Calculated properties

formula, symmetry, case, functional, remark, result, experiment
BaSrTi2O6, Amm2, -, HSE06, -, theoretical energy band gap 3.38 eV, "BaSrTi2O6 (alloy, Pm-3m): band gap = 3.46 eV (film, optical absorption edge)"
RbSrVO4, P212121, -, PBE+U, -, cell volume per atom 16.8 Å^3/atom, -
MnPdCo₂Ni₄, "Pmm2, orthorhombic", -, PET-OMat-S (machine-learned potential), -, lowest q = 0 optical phonon frequency ν_opt (minus sign if imaginary) 128.7 cm-1, -
HfSi₃O₈, "C2, monoclinic", P = 9 GPa, GGA-PBEsol, -, cell volume per atom 9.5 Å^3/atom, -
Mg₂Bi, "P6/mmm, hexagonal", -, r²SCAN, doubtful, density of electronic states g(E) within roughly 0.2 eV on either side of the Fermi level 0.493 states/eV per atom, -
HfGe₂Si₃N₈, "Cm, monoclinic", -, GGA-PBEsol, doubtful, mh* (harmonic average over directions) 0.670 m₀, -
ZrSi₅N₈, "I-4, tetragonal", "+1.6% strain along the [100] axis, no transverse cell relaxation", GGA-PBE, -, mean nearest-neighbor separation 1.776 Å; shortest N–neighbor distance in the first coordination shell 1.721 Å; longest N–X distance (X = first-shell neighbor) 1.841 Å, -
YTlTe2, I4/mcm, on the lattice of ScTlTe2, PET-MAD-S 1.6 (machine-learned potential), -, elastic constant C11 30.66 GPa; elastic constant C12 11.06 GPa; elastic constant C13 13.45 GPa; elastic constant C33 72.03 GPa; elastic constant C44 -15.81 GPa, -
Al₅P₃As₂, "Cm, monoclinic", -, PBE+D3(BJ), -, theoretical lowest direct bandgap 1.829 eV, -
ZrO2, Pbcn, -, HSE06@PBE, -, theoretical energy band gap 5.81 eV, ZrO2 (phase not stated): band gap = 5.8 eV (gate oxide)
Ge₃Si₃N₈, "C2, monoclinic", "+3.6% strain along the [100] axis, no transverse cell relaxation", HSE06@PBE, -, theoretical lowest direct bandgap 3.865 eV, -
Pb₃ZrTi₂O₉, "P4mm, tetragonal", "+2.4% strain along the [001] axis, no transverse cell relaxation", MACE-MPA-0 (machine-learned potential), -, strain energy 1.137 meV atom⁻¹; uniaxial normal stress (compression negative) 1.028 GPa, -
Y₂InN₃, "I4/mmm, tetragonal", -, LDA, -, lowest q = 0 optical phonon frequency ν_opt (minus sign if imaginary) 103.1 cm-1, -
perovskite-type Sc₃BIn, -, -, GGA-PBE, -, lowest q = 0 optical phonon frequency ν_opt (minus sign if imaginary) 114.7 cm-1, -
SnScSbTe₄, -, atomically thin sheet, HSE03, doubtful, CBM depth below vacuum 5.00 eV, -
Ag, "C2/m, monoclinic", (001) plane strained biaxially by -1.2%, rVV10, -, theoretical energy band gap 0.00 eV, "unstrained Ag (Fm-3m): band gap = 0 eV (a metal, no gap)"
TiTaNb₂N₄, "P2/m, monoclinic", P = 2.5 GPa, LAK, -, cell volume per atom 10.6 Å^3/atom, -
Sc₃YIn₂N₆, "C2/m, monoclinic", -, LDA, -, CBM effective mass 0.29 m₀, -
MgCdHgSe₃, "P3m1, trigonal", (11-20) plane strained biaxially by -0.8%, PBEsol+D3(BJ), -, CBM effective mass 0.05 m₀, -
SrCaTe₂, "P4/mmm, tetragonal", -, PBEsol+D3, -, elastic constant C13 14.03 GPa; elastic constant C33 108.4 GPa; elastic constant C44 19.19 GPa; VRH Poisson's ratio 0.249; polycrystalline longitudinal sound velocity 4.130 km s⁻¹; S-wave velocity of the polycrystalline material 2.387 km s⁻¹, -
PbZn₃SeSTe₂, "Cm, monoclinic", -, GGA-PBE, -, cell volume per atom 28.2 Å^3/atom, -
Cu₃In₂AlO₆, "P-3m1, trigonal", -, GGA-PBEsol, -, cell length a 3.150 Å; unit-cell edge length c 17.34 Å; mass density 6.056 g/cc; mean nearest-neighbor separation 1.901 Å; shortest O–neighbor distance in the first coordination shell 1.832 Å; longest O–X distance (X = first-shell neighbor) 2.020 Å, -
Al₄SbP₃, "P-43m, cubic", uniaxial [001] strain of +2%, AM05, -, strain energy 2.124 meV atom⁻¹; uniaxial normal stress (compression negative) 1.566 GPa, -
Ni₂₀B₆Sn₃, "Fm-3m, cubic", uniaxial [111] strain of -3%, PET-OMat-S (machine-learned potential), -, cell volume per atom 10.4 Å^3/atom, unstrained Ni20B6Sn3 (Fm-3m): volume = 10.26 Å³/atom (diffraction)